DFT results

PET-OMat-S (machine-learned potential) run on YRe2SiC [Cmcm] finished: atomic volume = 16 Å^3/atom
PBE run on tetragonal CdZnTe2 [P-4m2, #115], +1.6% uniaxial strain along [001] finished: atomic volume = 33 Å^3/atom
r2SCAN run on Sc2GaAlO6 [Cm], -1% uniaxial strain along [010] finished: atomic volume = 11 Å^3/atom
PBEsol run on cubic Cs3YBr6 [Fm-3m, #225], at 3 GPa finished: atomic volume = 39 Å^3/atom
rev-vdW-DF2 run on hexagonal TaWS2Se2 [P-6m2, #187] finished: atomic volume = 20 Å^3/atom
SevenNet-0 (machine-learned potential) run on cubic NiPt [Pm-3m, #221] finished: atomic volume = 13 Å^3/atom
revPBE run on AlBNP [Cm], -0.5% uniaxial strain along [001] finished: atomic volume = 12 Å^3/atom
GFN1-xTB (tight binding) run on lonsdaleite (C) [P63/mmc], at 2 GPa finished: atomic volume = 6 Å^3/atom [lab value: C (P63/mmc) at ambient pressure: volume 5.56 Å³/atom (diffraction)]
PBEsol run on CuAu-ordered AlInAs2 [P-4m2, #115], +1.6% uniaxial strain along [110] finished: atomic volume = 26 Å^3/atom
PBE+D3 run on orthorhombic Ag2In [Pmm2, #25] finished: atomic volume = 19 Å^3/atom
PBEsol run on tetragonal ZrTiS4 [I-4m2, #119] finished: atomic volume = 21 Å^3/atom
MEAM (force field) run on Mn2Fe5 [R-3m], +3% uniaxial strain along [0001] finished: atomic volume = 12 Å^3/atom
SevenNet-0+D3(BJ) (machine-learned potential) run on LaLuAl2O6 [Pmma], Pmma order with 33% unlike pairs finished: atomic volume = 10 Å^3/atom
PET-OMat-S (machine-learned potential) run on InGaPBi [Pmm2] finished: atomic volume = 30 Å^3/atom
PBEsol run on Ga4Sb3P [P-43m] finished: atomic volume = 26 Å^3/atom
PBEsol run on tetragonal BaAuTeF [P4/nmm, #129] finished: atomic volume = 23 Å^3/atom